Computed values

ordered Ge₀.₁₂₅Si₀.₈₇₅ (C2/m, no. 12) | LAK | calculated max. energy gap near EF: 1.173 eV | calculated electronic gap between occupied and empty levels: 1.173 eV
Al₃In₂P₄As (Cm, no. 8) | PBEsol | calculated max. energy gap near EF: 1.347 eV | calculated electronic gap between occupied and empty levels: 1.347 eV
ordered LiCl₀.₆Br₀.₄ (R3̄m, no. 166), I dopant on a Br site (I_Br), 1 in 8 | optB88-vdW | calculated max. energy gap near EF: 4.902 eV | calculated electronic gap between occupied and empty levels: 4.902 eV
Nb₄Ag₂O₁₁ (R3c, no. 161), N dopant on an O site (N_O) (site 5 of 5), 1 in 22 | r²SCAN+rVV10 | calculated max. energy gap near EF: 1.799 eV | calculated electronic gap between occupied and empty levels: 0.594 eV [expt.: undoped Nb4Ag2O11 (R3c): band gap 3.1 eV]
InBr (Cmcm, no. 63), Cl dopant on a Br site (Cl_Br), 1 in 12 | HSE06@PBE | calculated max. energy gap near EF: 1.489 eV | calculated electronic gap between occupied and empty levels: 1.489 eV [expt.: InBr (Cmcm): band gap 2.13 eV (an indirect exciton gap, at 2 K, by wavelength-modulated absorption, on a single crystal)]
BSbO₄ (I4̄, no. 82), neutral Li interstitial defect (Liᵢ), 24-atom cell | HSE06 (remark: doubtful) | calculated max. energy gap near EF: 1.482 eV
ordered Al₀.₇₅In₀.₂₅N (P4̄3m, no. 215), neutral N self-interstitial (Nᵢ), 32-atom cell | revPBE+D3(BJ) (remark: doubtful) | calculated max. energy gap near EF: 0.850 eV
BiSbSe₂Te, P dopant on a Te site (P_Te) in a sheet, 1 in 7 | HSE06 | calculated max. energy gap near EF: 0.985 eV | maximum spin magnetic moment on a single atom: 0.064 μB
ordered W₀.₅Mo₀.₅S₂ (R3m, no. 160), neutral W on the Mo site (W_Mo), 24-atom cell | HSE06@PBE | calculated max. energy gap near EF: 1.327 eV | calculated electronic gap between occupied and empty levels: 1.327 eV [expt.: W0.5Mo0.5S2 (R3m): band gap 2.2 eV (nanostructure, 1 layer, 295 K, scanning tunnelling spectroscopy)]
AlCrLa₂O₆ (R3̄, no. 148), neutral missing Cr atom (v_Cr), 40-atom cell | PBE | calculated max. energy gap near EF: 1.104 eV | calculated electronic gap between occupied and empty levels: 0.000 eV
willemite-II Si3N4 (I-43d) | PBE | calculated max. energy gap near EF: 4.041 eV | calculated electronic gap between occupied and empty levels: 4.041 eV [expt.: Si3N4 (amorphous): band gap 5.0 eV (stoichiometric)]
GeSe₂ (Fdd2, no. 43), Sb dopant on a Ge site (Sb_Ge) (site 1 of 2), 8.33% Sb | PBE | calculated max. energy gap near EF: 0.682 eV | calculated electronic gap between occupied and empty levels: 0.259 eV [expt.: undoped GeSe2 (amorphous): optical gap 2.25 eV]
HfGeO₄ (Cmmm, no. 65), neutral missing O atom (v_O) (next to 1 Ge and 2 Hf), 24-atom cell | PBE | calculated max. energy gap near EF: 1.742 eV | calculated electronic gap between occupied and empty levels: 1.742 eV
CuAu-ordered GaP₀.₅As₀.₅ | HSE06@PBE | calculated max. energy gap near EF: 1.849 eV | calculated electronic gap between occupied and empty levels: 1.849 eV [expt.: GaP0.5As0.5 (alloy, F-43m): band gap 2.0 eV (300 K)]
ordered Cd₀.₂₅Zn₀.₇₅O (P3m1, no. 156), neutral Cd on the Zn site (Cd_Zn) (site 2 of 3), 32-atom cell | HSE06@PBE | calculated max. energy gap near EF: 1.665 eV | calculated electronic gap between occupied and empty levels: 1.665 eV [expt.: Cd0.25Zn0.75O (alloy, P63mc): band gap 2.46 eV (film, near-band-edge luminescence)]
RbCs₃Br₂I₂ (R3̄m, no. 166), neutral missing Br atom (v_Br), 32-atom cell | r²SCAN | calculated max. energy gap near EF: 3.567 eV | calculated electronic gap between occupied and empty levels: 0.432 eV